zircon-type lutetium orthovanadate (#141) by HSE06 -> density ρ 6.264 g/cc, mean distance to the closest neighbouring atom 1.789 Å, lattice parameter a 7.036 Å, c-axis lattice parameter 6.210 Å, average bond length from Lu to its 8 closest atoms 2.335 Å; vs observed: density 6.23 g/cm³ (zircon type), a = 7.027, c = 6.231 Å (295 K, powder XRD)
TiNbCN (Pmma) by PET-OMat-S (machine-learned potential) -> bulk modulus 260 GPa
HfTa (#227), keeping the HfW lattice by HISS -> lowest zone-center optical phonon frequency (negative if imaginary) -78.46 cm^-1
calcium arsenide (#164) by PBE0 -> calculated VBM–CBM gap 2.1 eV
GaAl4Sb5 (#82) by GW (G₀W₀@PBEsol) -> calculated VBM–CBM gap 1.5 eV; vs observed: Al0.8Ga0.2Sb (alloy, F-43m): band gap 1.49 eV (300 K, cast ingot, p-type 8.6e17 to 2.8e18 cm-3, optical)
Mg2InN (#194) by PBEsol (remark: without LO-TO splitting) -> ω_max(Γ) 489 cm^-1
InSnI2Br (Cm) by PET-MAD-S 1.6 (machine-learned potential) -> average volume per atom 41 Å³/atom
AgIn5S4Se4 (#111) by r2SCAN -> ΔEf -0.7 eV per atom
ZrTi2Pt3Si3 (#156), +2% biaxial strain in (0001), no Poisson relaxation by r2SCAN -> mean distance to the closest neighbouring atom 2.555 Å, d_min(Zr–first shell) 2.651 Å, longest Zr–X distance (X = first-shell neighbor) 2.687 Å
YTlSSe (#187), -1.2% uniaxial deformation along [0001] by GLLB-SC -> calculated VBM–CBM gap 2.5 eV
NiCuAl2 (#119) by r2SCAN -> ΔEf -0.4 eV per atom
Mg3Zn3S2Se2Te2 (#1) by PBEsol -> vt (polycrystal) 2.179 km s⁻¹, θD^el 249.3 K
SrSe2 (#15), keeping the SrS2 lattice by HSE06 -> calculated minimum vertical band gap 1.327 eV
SnSe2O6 (#14) by r2SCAN -> average bond length from Sn to its 6 closest atoms 2.053 Å
CaAuHg3 (I4mm) by SOGGA11 -> lowest zone-center optical phonon frequency (negative if imaginary) 33.95 cm^-1
Pb3SnSe2Te2 (#160) by B3LYP -> calculated minimum vertical band gap 1.092 eV
NaBaAs (#216) by SCAN+rVV10 -> average volume per atom 34 Å³/atom
KLi2P (#160) by BLYP -> elastic stiffness c33 46.45 GPa, elastic stiffness c44 3.30 GPa, νH 0.262
cesium hexafluoroaurate (#166) by r2SCAN (remark: without LO-TO splitting) -> ω_max(Γ) 627 cm^-1; vs observed: CsAuF6 (R-3): highest zone-centre phonon 640 cm⁻¹ (powder, infrared absorption)
Mg4NbO5 (#87) by r2SCAN -> ΔEf -2.5 eV per atom
Cs2SnCd2Te4 (#12) by HSE06 -> electron band mass 0.34 m_e
wurtzite zinc(II) selenide (#186), ε_biax = +2% in the (11-20) plane by DD-RSH-CAM -> calculated minimum vertical band gap 2.608 eV; vs observed: unstrained ZnSe (wurtzite, P63mc): band gap 2.8 eV
Sc2HfN2 (#166) by BEEF-vdW -> mean density of states in a window of roughly ±0.2 eV centred on EF 0.556 states/eV per atom
RuRhAl2 (#123) by PBEsol -> elastic stiffness c13 142.2 GPa, elastic stiffness c33 366.1 GPa, elastic stiffness c44 128.6 GPa, νH 0.263, polycrystalline P-wave velocity 6.840 km s⁻¹, vt (polycrystal) 3.882 km s⁻¹
Sc3Sb2Se (#164) by WC -> mean density of states in a window of roughly ±0.2 eV centred on EF 0.381 states/eV per atom
CsKBrI (#160) by LDA -> average volume per atom 40 Å³/atom
Cu2MgGeTe4 (#121) by MS2 (remark: doubtful) -> electron band mass 0.06 m_e
AuAlS2 (I-42d) by PBEsol -> electron band mass 0.14 m_e
ZrTiNb2N4 (#47) by AM05 -> mean density of states in a window of roughly ±0.2 eV centred on EF 0.458 states/eV per atom
Cs2Hg3Ti2S8 (#2) by r2SCAN -> lowest zone-center optical phonon frequency (negative if imaginary) 17.89 cm^-1
MoPAs (#12) by LDA -> mean density of states in a window of roughly ±0.2 eV centred on EF 0.244 states/eV per atom
Al4CO4 (Cmc21), -0.5% biaxial strain in the (001) plane by LDA -> calculated minimum vertical band gap 4.234 eV